{"formula": "Ag3F8", "sg": "P-1, triclinic", "xc": "r2SCAN", "theoretical least direct gap [eV]": 0.72}
{"formula": "Fe3Ga2Ge3", "sg": "P-4n2, tetragonal", "xc": "r2SCAN", "net moment [μB/atom]": 0.00}
{"formula": "KCrO2", "sg": "P63/mmc, hexagonal", "xc": "r2SCAN+U", "energy of formation [eV/atom]": -2.14}
{"formula": "Heusler Pd2TiIn", "xc": "r2SCAN", "density [g/cm³]": 9.51, "energy above competing phases [meV/atom]": -33, "cohesive energy [eV/atom]": 4.44, "states at Fermi level [per eV per atom]": 0.84}
{"formula": "ZnNi(CN)4", "sg": "P42/mcm, tetragonal", "xc": "r2SCAN", "density [g/cm³]": 2.13, "energy above competing phases [meV/atom]": 239, "cohesive energy [eV/atom]": 5.41}
{"formula": "baddeleyite-type TiO2", "sg": "P21/c", "experimental value": "volume = 8.68 Å³/atom (diffraction)", "xc": "r2SCAN+rVV10", "volume [Å³/atom]": 9.6}
{"formula": "zircon-type CaCrO4", "experimental value": "density = 3.12 g/cm³", "xc": "PBE", "density [g/cm³]": 3.06, "energy above competing phases [meV/atom]": -165, "cohesive energy [eV/atom]": 5.49}
{"formula": "InSb", "sg": "P63/mmc, hexagonal", "experimental value": "InSb (F-43m): density = 5.789 g/cm³ (single crystal, 293 K); InSb (zincblende, F-43m): cohesive energy = 2.8 eV per atom", "xc": "r2SCAN", "density [g/cm³]": 6.89, "cohesive energy [eV/atom]": 2.49, "states at Fermi level [per eV per atom]": 0.48}
{"formula": "PdHg", "sg": "Imma", "experimental value": "PdHg (potarite, P4/mmm): density = 14.88 g/cm³", "xc": "r2SCAN", "density [g/cm³]": 14.52, "energy above competing phases [meV/atom]": 23, "cohesive energy [eV/atom]": 2.48, "states at Fermi level [per eV per atom]": 0.27}
{"formula": "Y6PtI10", "sg": "P-1, triclinic", "xc": "HSE06", "theoretical band gap [eV]": 1.09}
{"formula": "La2NiO4", "sg": "P4/nmm", "xc": "r2SCAN+U", "energy of formation [eV/atom]": -3.02}
{"formula": "Rb5I3BrCl", "sg": "R3m, rhombohedral", "xc": "a learned potential, quasi-harmonic to first order, on a structure that the potential relaxed and DFT didn't", "mean linear thermal expansion at 300 K by a learned potential [10⁻⁶/K]": 34.7, "mean Grüneisen parameter at 300 K by a learned potential": 1.52, "thermal pressure coefficient at 300 K by a learned potential [MPa/K]": 1.43, "thermal expansion along a at 300 K by a learned potential [10⁻⁶/K]": 35.4, "thermal expansion along b at 300 K by a learned potential [10⁻⁶/K]": 35.4, "thermal expansion along c at 300 K by a learned potential [10⁻⁶/K]": 33.2}